Calculated properties

* 2H delafossite CuGaO2, uniaxially strained by +2% along [0001]: PBEsol+D3(BJ) calculated E_g^dir 1.519 eV; vs observed: unstrained CuGaO2 (Pna21): band gap 1.47 eV (powder, diffuse reflectance absorption edge)
* PtGeTe (space group #29): MACE-MPA-0 (machine-learned potential) compression modulus 104 GPa
* TaTiNbW4Cr (space group R-3m), R-3m order with 100% unlike pairs: MACE-MPA-0 (machine-learned potential) formation enthalpy 0.0 eV/atom
* Ti3HfC4 (space group Cmmm), -3% biaxial strain in the (001) plane, other dimensions held: rSCAN calculated band-gap energy 0.0 eV